Computed values

tetragonal AuMn2 in I4/mmm, tetragonal by DFT-PBE (remark: not the ground state; without LO-TO splitting) → highest zone-center phonon frequency 253 cm-1
Li2PdGa in F-43m by SevenNet-l3i5 (machine-learned potential) (remark: without LO-TO splitting) → highest zone-center phonon frequency 378 cm-1
NbZrC2 in P4/mmm by DFT (LDA) (remark: without LO-TO splitting) → highest zone-center phonon frequency 636 cm-1
gamma titanium monoaluminide by MACE-MPA-0 (machine-learned potential) (remark: without LO-TO splitting) → highest zone-center phonon frequency 273 cm-1
α-zirconium by PET-OMat-S (machine-learned potential) (remark: without LO-TO splitting) → highest zone-center phonon frequency 138 cm-1
Ge2Sn5C5 in Cm by PET-OMAD-S (machine-learned potential) (remark: doubtful: it relaxed to a cell whose proportions differ from the given one's by over 8%; without LO-TO splitting) → highest zone-center phonon frequency 1124 cm-1
cubic AlMn3C in Pm-3m, cubic by SevenNet-l3i5 (machine-learned potential) (remark: without LO-TO splitting) → highest zone-center phonon frequency 763 cm-1
WS2, sheet, -2% biaxial strain in its plane by DFT-PBEsol (remark: without LO-TO splitting) → highest zone-center phonon frequency 451 cm-1
hexagonal MoWSe4 in P-6m2, hexagonal, (0001) plane strained biaxially by -1.5% by PBE+D3(BJ) (remark: without LO-TO splitting) → highest zone-center phonon frequency 353 cm-1
trigonal TiHf2C3 in P-3m1, trigonal by DFT-PBE (remark: without LO-TO splitting) → highest zone-center phonon frequency 671 cm-1
HfNbO4 in P21/m by SevenNet-l3i5 (machine-learned potential) (remark: doubtful: it relaxed to a cell whose proportions differ from the given one's by over 8%; without LO-TO splitting) → highest zone-center phonon frequency 648 cm-1
TaWMo2 in P2/m by DFT-PBE (remark: without LO-TO splitting) → highest zone-center phonon frequency 234 cm-1
orthorhombic SiGe in Pmna, orthorhombic, +3% [100]/[010] shear strain by DFT-PBE (remark: without LO-TO splitting) → highest zone-center phonon frequency 477 cm-1; vs experiment: Si0.5Ge0.5 (diamond-type random alloy, Fd-3m): highest zone-centre phonon 490 cm⁻¹ (film, 300 K, Raman scattering)
B3 aluminium antimonide by SCAN (remark: without LO-TO splitting) → highest zone-center phonon frequency 320 cm-1; vs experiment: highest zone-centre phonon 319 cm⁻¹ (infrared reststrahlen reflectivity)
cubic Pt2P in Fm-3m, cubic by DFT-PBEsol (remark: without LO-TO splitting) → highest zone-center phonon frequency 246 cm-1
akimotoite (MgSiO3) in R-3, -1.5% biaxial strain in the (0001) plane by rigid-ion Morse (force field) (remark: without LO-TO splitting) → highest zone-center phonon frequency 932 cm-1; vs experiment: unstrained MgSiO3 (R-3): highest zone-centre phonon 802 cm⁻¹ (powder, 293 K, Raman spectroscopy)